VAl2F4 (I4/mmm, #139), on the lattice of VTl2F4 | DFT (PBEsol) (remark: without LO-TO splitting) | highest-frequency Γ mode without LO–TO splitting 702 1/cm
aluminium monotelluride (Fm-3m, #225) | HSE06 hybrid DFT | electronic DOS in a window of about ±0.4 eV centered on the Fermi energy 0.347 states/eV per atom
Ba2V3O9 (P21, #4), -1% biaxial strain in the (001) plane | BEEF-vdW | largest local magnetic moment (spin contribution) 0.936 Bohr magnetons
TiSi3C4 (Amm2, #38) | HSE06 hybrid DFT | calculated direct band gap 2.576 eV
WTiSiGe3 (C2, #5) | DFT (PBEsol) | electronic DOS in a window of about ±0.2 eV centered on the Fermi energy 0.448 states/eV per atom | shear modulus (VRH average) 96.59 GPa | polycrystalline Young's modulus (Hill) 241.4 GPa | ħω_p (directional average) 3.586 eV | (ρλ)_avg over directions 16.60 10⁻¹⁶ Ω m² | ν_VRH 0.250
Sn4Ge3Pb3 (R3m, #160) | HSE06 hybrid DFT | E_f 0.16 eV per atom
KAuSe2 (P4/mbm, #127) | SevenNet-0 (machine-learned potential) | volume 29.1 Å³ per atom; vs expt.: volume 27.16 Å³/atom (diffraction)
BaPd2P2 (I4/mmm, #139) | DFT (PBEsol) | in-plane ρλ product 9.464 10⁻¹⁶ Ω m² | ρ0λ along c 25.85 10⁻¹⁶ Ω m² | ν_VRH 0.311 | polycrystalline longitudinal elastic wave velocity vl 4.011 km s⁻¹ | aggregate shear-wave velocity VS 2.101 km s⁻¹ | Debye temperature from elastic wave velocities 257.2 K
Li2SnI6 (R-3, #148) | r2SCAN+rVV10+SOC | E_f -1.10 eV per atom
Y2PtTe (R-3m, #166) | GAM | electronic DOS in a window of about ±0.2 eV centered on the Fermi energy 0.570 states/eV per atom | Fermi velocity averaged over the Fermi surface 3.500 10⁵ m/s | ħω_p (directional average) 2.857 eV | basal-plane Drude plasma energy ħω_p 2.577 eV | ωp ∥ c 3.348 eV | (ρλ)_avg over directions 25.63 10⁻¹⁶ Ω m²
MgB2GeO6 (R-3, #148) | HLE16 | hole eff. mass (directional harmonic avg.) 1.849 m0
tantalum diarsenide (C2/m, #12) | DFT-LDA | volume 17.3 Å³ per atom
InAlGa2TeSe3 (Cm, #8), -0.8% biaxial strain in the (100) plane | PET-MAD-S 1.6+D3(BJ) (machine-learned potential) | elastic strain energy 1.113 meV per atom | mean in-plane stress (negative in compression) -0.803 GPa
Hf2WPd (P4/mmm, #123), +3% uniaxial strain along [110] | r2SCAN meta-GGA | volume 18.3 Å³ per atom
Cu3S2 (R32) | rSCAN | electronic DOS in a window of about ±0.2 eV centered on the Fermi energy 1.004 states/eV per atom
TiCrSi3C5 (P3m1, #156) | HSEsol | calculated band-gap energy 0.85 eV